Computed values

Crystal	Symmetry	System	expt.	Method	Remark	Result
HfV3Si2C6	P3m1	-	-	hybrid DFT (HSE06)	-	DOS near EF (about ±0.4 eV) 0.300 states/eV per atom; VRH shear modulus G 80.73 GPa; VRH Young's modulus 214.4 GPa; stiffness matrix element C11 358.9 GPa; stiffness matrix element C12 131.2 GPa; stiffness matrix element C13 131.0 GPa
rhombohedral Al2In2As3Sb	R3m, No. 160	+2% uniaxial strain along [1-100]	-	HISS	-	calculated energy band gap 0.6 eV
Zn2GeO4	I-42m	-	Zn2GeO4 (R-3): volume 13.41 Å³/atom (diffraction)	DFT (PBEsol)	-	mean atomic volume 13 Å³ per atom
CdHOF	Pmn21	-	-	r2SCAN+D3(BJ)	-	orientationally averaged electronic relative permittivity εr,∞ 2.889; static refractive index n(0) averaged over directions 1.700
rhombohedral Ga3InN2As2	R3m, No. 160	-	-	DFT (LDA)	-	mean atomic volume 17 Å³ per atom
tetragonal ZnCdMg2O4	P-4m2, No. 115	+0.5% uniaxial strain along [001]	-	DFT (PBEsol)	-	mean atomic volume 13 Å³ per atom
Al3BP3Sb	P3m1	-	-	hybrid DFT (HSE06)	-	incompressibility 82 GPa
monoclinic Sc2SrO4	C2/m, No. 12	-	-	rVV10	-	mean atomic volume 14 Å³ per atom
K2Tl3InI6	C2	-	-	DD-RSH-CAM+SOC	-	calculated minimum direct band gap 3.344 eV
rhombohedral InHf2C	R3m, No. 160	-	-	DFT (PBEsol)	-	ρλ figure of merit for basal-plane transport 15.60 10⁻¹⁶ Ω m²; (ρλ)_c 148.4 10⁻¹⁶ Ω m²
monoclinic BiSbTe5	Cm, No. 8	-3% uniaxial strain along [010], other dimensions held	-	rVV10	-	elastic strain energy 6.503 meV per atom; tension-positive uniaxial stress -1.925 GPa
trigonal Ni2CaAs2	P-3m1, No. 164	-	-	PBEsol+DMFT	-	largest lasting magnetic moment of any d shell in the paramagnetic regime 0.074 μ_B; largest instantaneous d-shell magnetic moment 1.023 μ_B; quasiparticle mass enhancement factor m*/mb 1.257
orthorhombic CoMnLa2Si6	Amm2, No. 38	-	-	DFT (PBEsol)	doubtful: it relaxed to a cell whose proportions differ from the given one's by over 8%	incompressibility 121 GPa
trigonal MgBaO2	P3121, No. 152	-	-	DFT (r2SCAN)	-	lowest optical phonon frequency at Γ (imaginary shown as negative) 85.04 cm-1; orientationally averaged electronic relative permittivity εr,∞ 3.401; static refractive index n(0) averaged over directions 1.844; optical anisotropy Δn (ne − no) 0.021
VSi	P213	-	-	DFT (PBEsol)	-	heat of formation -0.5 eV atom⁻¹
cubic GaAgCsFrCl6	F-43m, No. 216	-	-	DFT (PBEsol)	doubtful	directional harmonic mean hole mass ⟨1/mh*⟩⁻¹ 0.659 m_0